magnesium zinc molybdenum nitride (MgZnMo2N4) (space group P-3m1, no. 164), ε_[0001] = -1.2%, uniaxial / PET-OMat-S (machine-learned potential) / atomic volume: 9.9 Å³/atom
cubic perovskite potassium tantalum oxide, +1% (110) biaxial strain / hybrid DFT (HSE06) / atomic volume: 12.9 Å³/atom [experiment: unstrained KTaO3 (Pm-3m): volume 12.69 Å³/atom (298 K, diffraction)]
Ruddlesden-Popper Sr2TiO4 (space group I4/mmm), +1.5% uniaxial strain along [110] / DFT (PBEsol) / atomic volume: 13.5 Å³/atom [experiment: unstrained Sr2TiO4 (I4/mmm): volume 13.58 Å³/atom (diffraction)]
Au-Ag compound Au2Ag3 (space group I4/mmm, no. 139) / DFT (r2SCAN) / atomic volume: 17.4 Å³/atom
lanthanum tungsten oxide (La2WO6) (space group Pmn21, no. 31) / MACE-MPA-0 (machine-learned potential) / atomic volume: 15.5 Å³/atom [experiment: volume 15.04 Å³/atom (298 K, diffraction)]
Ba-Sr-Mg compound Ba3SrMg4 (space group P4/mmm, no. 123) / DFT (LDA) / atomic volume: 36.2 Å³/atom
MgIn2SeSTe2 (space group P1, no. 1), P1-type order, 67% pairs of dissimilar atoms / hybrid DFT (HSE06) / atomic volume: 31.9 Å³/atom
Ru-Sn compound Ru3Sn4 (space group R-3m, no. 166) / SevenNet-l3i5 (machine-learned potential) / atomic volume: 19.4 Å³/atom
Zr3W3Ir2 (space group Pmm2) / PET-MAD-S 1.6 (machine-learned potential) / atomic volume: 17.3 Å³/atom
WO3 (tungstic oxide) (space group P-421m, no. 113) / DFT (r2SCAN) / atomic volume: 14.0 Å³/atom [experiment: WO3 (P21/c): volume 13.22 Å³/atom (diffraction)]
stannite-type Cu2HgGeS4, +1% (100) biaxial strain / DFT (LDA) / atomic volume: 19.0 Å³/atom [experiment: unstrained Cu2HgGeS4 (I-42m): volume 19.84 Å³/atom (diffraction)]
SnGeO4 (space group Cmmm, no. 65) / SCAN / atomic volume: 10.7 Å³/atom
iron cobalt carbide (FeCoC) (space group P2/m, no. 10), ferromagnetic alignment / WC / atomic volume: 9.1 Å³/atom
Hg-Cu compound Hg3Cu7 (space group C2/m, no. 12) / DFT (PBEsol) / atomic volume: 14.1 Å³/atom
Ta-Ni-Al-Ga compound TaNi3AlGa (space group P4mm, no. 99) / DFT (r2SCAN) / atomic volume: 12.5 Å³/atom
zirconium titanium platinum silicide (ZrTi2PtSi4) (space group Pm, no. 6), +1.6% (001) biaxial strain / DFT (PBEsol) / atomic volume: 15.4 Å³/atom
titanium ruthenium oxide (TiRuO3) (space group R3c, no. 161) / DFT (r2SCAN) / atomic volume: 10.3 Å³/atom
Cu-Sn compound Cu6Sn (space group R-3m, no. 166) / MACE-MPA-0 (machine-learned potential) / atomic volume: 13.5 Å³/atom
D1a WNi4 / PET-OMat-S (machine-learned potential) / atomic volume: 11.7 Å³/atom [experiment: volume 11.67 Å³/atom (diffraction)]
zirconium tungsten vanadium carbide (ZrWV2C4) (space group C2/m, no. 12) / hybrid DFT (HSE06) / atomic volume: 10.1 Å³/atom
cubic perovskite barium titanium oxide, pressurized to 12 GPa / DFT (r2SCAN) / atomic volume: 12.1 Å³/atom [experiment: BaTiO3 (Pm-3m) at ambient pressure: volume 12.86 Å³/atom (diffraction)]
NaHfPO5 (space group C2/c, no. 15) / hybrid DFT (HSE06) (remark: doubtful: two programs disagree under PBEsol) / atomic volume: 12.7 Å³/atom
potassium ruthenium oxide (KRuO3) (space group R-3, no. 148), +1.5% (0001) biaxial strain / DFT (r2SCAN) / atomic volume: 14.7 Å³/atom
V3FeCo4 (space group I4/mmm) / MACE-MPA-0 (machine-learned potential) / atomic volume: 11.4 Å³/atom